- Zn₂MgSeTe₂ [P3m1, trigonal]: PET-MAD-S 1.6 (machine-learned potential) lowest optical phonon at the zone centre (negative if imaginary) 42.82 cm⁻¹
- cubic SnMg₂: DFT-r2SCAN volume 25.8 Å³/atom; vs experiment: volume = 25.80 Å³/atom (diffraction)
- phenacite-type Ge₃N₄, +2.4% isotropic strain within the (0001) plane: DFT-r2SCAN calculated smallest direct gap 1.912 eV
- GaAlNBi [Pmm2, orthorhombic]: revTPSS (remark: doubtful) mean Fermi velocity 7.280 10⁵ m/s
- Ir3Al4 [C2/m]: PBE+rVV10L (remark: doubtful: it includes the strain energy of another functional's geometry) energy of formation -0.45 eV/atom
- Pb₃CGe₂ [P3m1, trigonal]: PET-OMat-S (machine-learned potential) shear modulus (Hill average) 16.90 GPa, Young's modulus (Hill average) 44.71 GPa, elastic constant C11 63.26 GPa, elastic constant C12 32.41 GPa, elastic constant C13 27.22 GPa, elastic constant C33 79.38 GPa
- LiTl₂SbI₆ [Fm3̄m, cubic]: PET-OMat-S (machine-learned potential) volume 41.7 Å³/atom
- Mo₂W₂SSe₇ [Pm, monoclinic], +3% isotropic strain within the (001) plane: DFT (LDA) mean electron mass 0.53 m_e